Computed values

| Crystal | Symmetry | Case | experiment | Method | Result |
|---|---|---|---|---|---|
| KNa2B3O6 | Cc | - | - | r2SCAN meta-GGA | density 2.46 g/cm³; energy above competing phases 16 meV/atom; cohesive energy 5.65 eV/atom |
| Na3TlF6 | R3 | - | - | r2SCAN, of the electrons alone, at long wavelengths | refractive index 1.446; birefringence 0.008 |
| ZrTiAl6 | Fm-3m | - | - | r2SCAN meta-GGA | volume 16.3 Å³ per atom |
| LiMg2In2 | Cmmm | - | - | r2SCAN, for the best-conducting or the mean polarisation | energy of the lowest plasmon for the best-conducting or the mean polarisation 11.53 eV |
| Zr3GeO8 | I-42m | - | - | r2SCAN meta-GGA | density 5.97 g/cm³; cohesive energy 6.91 eV/atom |
| YPdPt2 | P4/mmm | - | - | r2SCAN meta-GGA | net magnetic moment 0.00 μB per atom |
| Tl4SrHgS4 | R-3m | - | - | r2SCAN+rVV10 | density 7.47 g/cm³; cohesive energy 3.19 eV/atom |
| LiGaPo2 | P-4m2 | - | - | r2SCAN+rVV10 | formation energy -0.46 eV per atom |
| antiperovskite Sc3InB | Pm-3m | - | - | DFT-LDA | net magnetic moment 0.00 μB per atom |
| Ni4Be3Si | Im-3m | - | - | r2SCAN meta-GGA | formation energy -0.48 eV per atom |
| Cs2KCoF6 | Fm-3m | - | - | r2SCAN+rVV10 | formation energy -2.84 eV per atom |
| BaIn | Cmcm | - | - | PBEsol with the coupling to phonons | Sommerfeld coefficient γ 1.81 mJ/(mol K²) |
| sulvanite Cu3NbTe4 | P-43m | - | - | r2SCAN+rVV10 | lowest optical vibration at Γ 65 cm⁻¹; highest vibration at Γ, with the longitudinal shift 265 cm⁻¹ |
| LiTaO3 | R-3c | - | LiTaO3 (rhombohedral, R3c): formation enthalpy -1416 kJ/mol (powder, 298 K, oxide melt solution calorimetry with thermochemical cycle) | HSE06 hybrid DFT | formation energy -2.79 eV per atom |
| W3Pt | P63/mmc | - | - | r2SCAN meta-GGA | formation energy 0.09 eV per atom |
| Au3TlBi2 | P3m1 | - | - | r2SCAN with spin-orbit coupling | mean spin splitting at the Fermi level in r2SCAN 169 meV |
| Ti2N2IBr | Cmcm | - | - | r2SCAN+D4 | volume 20.2 Å³ per atom |
| CdSb2S3Br2 | P2_1/m | - | - | r2SCAN+D4 | net magnetic moment 0.00 μB per atom |
| Sr2CaHg2 | I4/mmm | wavelength: 633, thickness: 10 | - | PBEsol, from the optical spectrum | plasma energy of the free electrons 3.95 eV |
| antiferroelectric orthorhombic PbHfO3 | - | - | volume 14.10 Å³/atom (100 K, diffraction) | r2SCAN meta-GGA | volume 14.1 Å³ per atom |
| ScTcB2 | Amm2 | - | - | r2SCAN meta-GGA | formation energy -0.70 eV per atom |
| Zr2VO5(PO4) | Aem2 | - | - | r2SCAN meta-GGA | density 3.73 g/cm³; energy above competing phases 8 meV/atom; cohesive energy 6.54 eV/atom |
| Li3NHBr | R3m | - | - | the Bethe-Salpeter equation (on r2SCAN's bands) | binding energy of the lowest singlet exciton by the Bethe-Salpeter equation 0.449 eV; height of the first bright exciton above the lowest singlet 15 meV; total oscillator strength of the first bright exciton 2.79 per nm³; best-polarised oscillator strength of the first bright exciton 4.2 per nm³ |
| LiPd5Se | P4/mmm | - | - | r2SCAN meta-GGA | formation energy -0.28 eV per atom |